Calculated properties

InGa2Al2P5 [#119] by M08-SO -> calculated energy band gap 3.9 eV
HfPtCuIn [#216] by DFT-HSE06 -> calculated energy band gap 0.0 eV
AlHfPtPd [#216] by DFT-PBEsol -> ΔEf -0.9 eV per atom
BaAsO3 [R3m] by DFT-r2SCAN (remark: without LO-TO splitting) -> highest phonon wavenumber at q = 0 (without LO–TO splitting) 825 cm⁻¹
Bi4Sb2S3 [#164] by rVV10 -> calculated energy band gap 0.3 eV
BaLaZn2Ge2 [#164] by DFT-r2SCAN -> ΔEf -0.7 eV per atom
InAl4P5 [R3m] by r2SCAN+D4 -> hole effective mass (harmonic mean over directions) 0.392 m₀
YScAl4 [#216] by DFT-r2SCAN (remark: without LO-TO splitting) -> highest phonon wavenumber at q = 0 (without LO–TO splitting) 429 cm⁻¹
Al3GaP2AsSb [#25] by PET-MAD-S 1.6+D3(BJ) (machine-learned potential) -> ΔEf -0.5 eV per atom
Zr3Ti3AgIn [R3] by DFT-r2SCAN -> average DOS within approximately ±0.4 eV of the Fermi level 1.029 states/eV per atom, ω_max(Γ) of the simulation cell 284.9 cm⁻¹, ΔE_mix vs. Pm-3 Zr6AgIn and Pm-3 Ti6AgIn 28.05 meV atom⁻¹
MgZnS2 [#156], +2.4% equibiaxial strain in (0001), other strain components zero by DFT-HSE06 -> calculated energy band gap 3.4 eV
PtAu3 [#123] by WC -> calculated energy band gap 0.0 eV
hexagonal diamond Si [#194] by WC -> atomic volume 20 Å³ per atom [lab value: Si (Fd-3m): volume = 20.02 Å³/atom (298 K, diffraction)]
Cs3Ga3Sb2AsH3 [R3] by MS1 -> ΔEf -0.4 eV per atom
tetragonal copper nitroprusside (FeCuC5N6O), (001) plane strained biaxially by -1.2% by SevenNet-l3i5+D3(BJ) (machine-learned potential) -> atomic volume 20 Å³ per atom
TiMoSi [Ima2] by DFT-HSE06 -> atomic volume 15 Å³ per atom
TlMgYCl6 [#149] by vdW-DF2 -> bulk elastic modulus 20 GPa
atokite (Pd3Sn) by DFT-PBEsol -> arithmetic mean of the Voigt and Reuss shear moduli 67.60 GPa, VRH-averaged elastic modulus E 180.2 GPa, stiffness matrix element C11 246.2 GPa, stiffness matrix element C12 146.2 GPa, stiffness matrix element C44 82.70 GPa, ν (Hill average) 0.333
CoPtCu [#129] by optB88-vdW -> net magnetization 0.6 μB/atom
ZrTi2GeO8 [#82], keeping the Hf2ZrGeO8 lattice by PBEsol0 -> calculated minimum direct band gap 4.618 eV
ZrTiZnIn [P4mm] by DFT-HSE06 -> average DOS within approximately ±0.2 eV of the Fermi level 0.807 states/eV per atom, average Fermi velocity 2.914 10⁵ m/s
CdSiP2 [I-42d] by DFT (LDA) -> atomic volume 21 Å³ per atom
TlF [#129] by vdW-DF3-opt2 -> calculated minimum direct band gap 2.856 eV
Zn7S4TeSe2 [#8] by SevenNet-l3i5 (machine-learned potential) -> atomic volume 22 Å³ per atom